La6N5F3 (space group R-3m, No. 166); r2SCAN; volume 18.0 Å³/atom
InSnIBr2 (space group Cm, No. 8); HSE06; calculated band gap 1.27 eV
NaMnF5 (space group C2/c, No. 15); r2SCAN (remark: the magnetic order is undecided); largest atomic moment 2.36 μB; magnetisation 0.00 T; lead of parallel spins over the best other order 0.0 meV per magnetic atom
Tl2PdI5Cl (space group Pc, No. 7); r2SCAN+rVV10; volume 33.8 Å³/atom
MnOF2 (space group I4122, No. 98); a learned potential, which relaxed it where DFT didn't; volume, as a learned potential alone relaxes it 16.51 Å³ per atom; formation energy, as a learned potential alone relaxes it -2.088 eV per atom; energy above rivals, as a learned potential alone relaxes it 179 meV per atom
wurtzite-derived Zn2PN3; r2SCAN; volume 10.4 Å³/atom
Cs2RbInCl6 (space group Fm-3m, No. 225); r2SCAN+rVV10; net magnetic moment 0.00 μB/atom
Cs3Ca2MgBi3 (space group Cmme, No. 67); r2SCAN+rVV10; density 4.95 g/cm³; cohesive energy 2.63 eV/atom
baddeleyite-type TiO2 (space group P21/c); PBE; volume 10.0 Å³/atom; vs measured: volume 8.68 Å³/atom (diffraction)
rorisite (CaClF) (space group P4/nmm); r2SCAN; net magnetic moment 0.00 μB/atom
ZnCo2Se4 (space group Fd-3m, No. 227); r2SCAN; volume 18.5 Å³/atom
CaLa2NiO6 (space group P21/c, No. 14); r2SCAN+U; calculated band gap 2.08 eV
ScZrTi2N5 (space group Cm, No. 8); r2SCAN; net magnetic moment 0.00 μB/atom
YAl3C3 (space group P63/mmc); r2SCAN; density 3.91 g/cm³; energy above competing phases -80 meV/atom; cohesive energy 5.82 eV/atom
LaCu4Zn (space group Cmmm); r2SCAN; volume 16.0 Å³/atom
Cr2O2F3 (space group C2/c, No. 15); r2SCAN+U (remark: the magnetic order is undecided); net magnetic moment 0.71 μB/atom
Ni6H (space group P-31m); r2SCAN; net magnetic moment 0.54 μB/atom
FeNiP4 (space group P21, No. 4); r2SCAN; volume 13.2 Å³/atom
AuTlSb (space group Pnma, No. 62); r2SCAN; density 10.84 g/cm³; energy above competing phases 84 meV/atom; cohesive energy 2.72 eV/atom; states at Fermi level 0.41 per eV per atom
UCr4C4 (space group I4/m, No. 87); r2SCAN; net magnetic moment 0.00 μB/atom
NiI2 (space group Pnma, No. 62); r2SCAN+rVV10; calculated band gap 1.05 eV; vs measured: NiI2 (R-3m): optical gap 1.25 eV (charge-transfer gap)
O4N3H9S2 (space group P1, No. 1); r2SCAN+D4; density 1.81 g/cm³; energy above competing phases 149 meV/atom
Zr4N5 (space group I4/m, No. 87); r2SCAN; formation energy -1.79 eV/atom
Fe3(PO4)2 (space group P21/c); r2SCAN+U; largest atomic moment 3.45 μB; magnetisation 0.00 T; lead of parallel spins over the best other order -6 meV per magnetic atom